Within LDA, the orthorhombic AlGaInAs3(010) surface (space group No. 44) (t_film = 8.2 Å) is found to have a calculated band gap of 0.97 eV. the orthorhombic NbTaAsP(010) surface (space group No. 44) (t_film = 10.2 Å) was studied in GGA-PBE, where its calculated band gap equals 0.00 eV. Within PBE+D3(BJ), a sheet of MoVS4 (space group Pmma) (2 layers) is found to have a calculated band gap of 0.00 eV. Within HSE06@PBE, orthorhombic ordered Al0.5Ga0.5H3 (space group No. 74) is found to have a calculated band gap of 2.13 eV. the trigonal PdPtRb4C4(11-20) surface (space group No. 164) (t_film = 5.3 Å) was studied in PBE0@PBE, where its calculated band gap equals 2.12 eV. tetragonal In2Pd (space group No. 139) was studied in optB88-vdW, where its calculated band gap equals 0.00 eV. the zincblende CdTe(110) surface (space group No. 216) (t_film = 20.6 Å) was studied in GGA-PBEsol, where its calculated band gap equals 1.03 eV. Experiment gives bulk CdTe (F-43m) a band gap of 1.44 eV. tetragonal NbTiSr2O6 (space group No. 123) was studied in PBEsol+U, where its calculated band gap equals 0.00 eV. Within r2SCAN+rVV10, the monoclinic PbSO3(010) surface (space group No. 11) (t_film = 10.6 Å) is found to have a calculated band gap of 3.45 eV. the rhombohedral TaScC2(11-20) surface (space group No. 166) (t_film = 9.5 Å) was studied in LDA, where its calculated band gap equals 0.00 eV. Within revPBE, cubic BiRb2AsO6 (space group No. 225) is found to have a calculated band gap of 0.00 eV. monoclinic Sn3GeSi2N8 (space group No. 6) was studied in GLLB-SC, where its calculated band gap equals 2.67 eV. The (110) surface of rock-salt CaTe (space group Fm-3m) (20.0 Å film) was studied in GGA-PBEsol, where its calculated band gap equals 1.24 eV. In experiments on bulk CaTe (Fm-3m), the optical gap is 4.1 eV. Within HSE, monoclinic ordered Sn0.5Ge0.5O2 (space group No. 13) is found to have a calculated band gap of 2.95 eV. Within HSE06@PBE, an atomically thin sheet of tetragonal PbMgO2 (space group No. 99) (2L) is found to have a calculated band gap of 2.60 eV. Within r²SCAN, SrC2-I is found to have a calculated band gap of 2.01 eV.